Compound  Symmetry  System  experimental value  Functional  Remark  Volume [Å³/atom]
Hf₂SSe₅Zr  P3m1  -  -  vdW-DF-C09  -  24.2
Ba2YMn4O8  Cmmm  -  -  PBE+U  -  15.0
Cd₃S₅Se₃Zn₅  Cm  -0.8% uniaxial strain along [010]  -  SevenNet-0 (machine-learned potential)  -  23.5
MoN₃Ti₂  Immm  at 12 GPa  -  MACE-MPA-0 (machine-learned potential)  -  9.3
CaPd2As2  I4/mmm  -  -  PBE  -  19.5
AlGa₂LuS₆  R3  -  -  PBEsol  -  19.1
PbHgSSe  Pmm2  at 1.5 GPa  -  PBEsol  -  23.9
AlIn₂N₇Sc₄  R3m  -1.5% uniaxial strain along [0001]  -  PET-OMat-S (machine-learned potential)  -  11.4
RhRu  R3̄m  -  -  r²SCAN  -  13.7
rutile titanium dioxide  -  at 12 GPa  TiO2 (P42/mnm) at ambient pressure: volume = 10.41 Å³/atom (diffraction)  PET-OMat-S (machine-learned potential)  -  10.2
beta-nickel monoaluminide  -  at 8 GPa  NiAl (Pm-3m) at ambient pressure: volume = 11.96 Å³/atom (diffraction)  MACE-MPA-0 (machine-learned potential)  -  11.5
BaNb₂O₆Sn  P4/mmm  -  -  PBEsol  -  13.3
Al₂C₃Hf₅  R3̄m  -  -  SevenNet-l3i5 (machine-learned potential)  -  16.0
ZrGeO₄ (zirconium germanate)  P2₁  -  ZrGeO4 (I41/a): volume = 10.41 Å³/atom (diffraction)  SevenNet-0 (machine-learned potential)  doubtful: it relaxed to a cell whose proportions differ from the given one's by over 8%  11.2
ReMo3SSe7  P3m1  -  -  PBE+D3(BJ)  -  19.2
AlGaN₄Sb₂  P3m1  -  -  PBEsol  -  14.3